First-principles data

r2SCAN gives Li2Ta2SeS3 in P3m1 a lowest optical phonon frequency at Γ (imaginary shown as negative) of 44.43 cm^-1, an average high-frequency dielectric constant of 11.17 and a n_∞ (orientational average) of 3.342.
HSE06 gives Be2SeS in Cmmm an electron effective mass m* of 0.44 m_0.
r²SCAN+D3(BJ)-ATM+SOC predicts that zircon-type lutetium orthovanadate in I4_1/amd (uniaxial strain ∥ [001]: +1.2%) has a volume of 12.7 Å3/atom. Experiment gives unstrained LuVO4 (I41/amd) a volume of 12.80 Å³/atom (298 K, diffraction).
r²SCAN+D3(BJ)-ATM predicts that MgSn2 in C2/m has an average DOS within approximately ±0.2 eV of the Fermi level of 0.487 states/eV per atom and a Fermi-surface average of v_F of 11.33 10⁵ m/s.
r²SCAN+D3(BJ)-ATM predicts that InP (indium phosphide) in P4_2/mnm has a volume of 26.8 Å3/atom. In experiments on InP (F-43m), the volume is 25.41 Å³/atom (diffraction).
r2SCAN predicts that SnHfSiGeO7 in P1 (uniaxial strain ∥ [001]: -3.6%) has a longest O–X distance (X = first-shell neighbor) of 1.773 angstrom and a mean lateral strain ε_lat of 0.961 %.
LDA predicts that HfTiSi in I4/mmm has a calculated E_g of 0.00 eV.
GFN1-xTB (tight binding) predicts that Mo3S3Se2Te in Cm ((001) biaxial strain, ε_∥ = +1.5%, ε_⊥ = 0) (remark: doubtful: it relaxed to a cell whose proportions differ from the given one's by over 8%) has a strain energy E_s of 4.233 meV per atom and an average in-plane stress (tensile positive) of 2.319 GPa.
PBEsol gives HfZrRh2As2 in P-4m2 a θ_D from elastic constants of 324.3 K.
MACE-MPA-0 (machine-learned potential) predicts that AgScMnCl6 in P312 has a heat of formation of -1.50 eV/atom.
PBEsol gives HfZr2TiO8 in I-42m ((001) biaxial strain, ε_∥ = +2%, ε_⊥ = 0) a calculated smallest direct gap of 3.469 eV.
LDA gives WB2 (tungsten diboride) in R-3m (remark: doubtful: it includes the strain energy of another functional's geometry) a heat of formation of -0.39 eV/atom.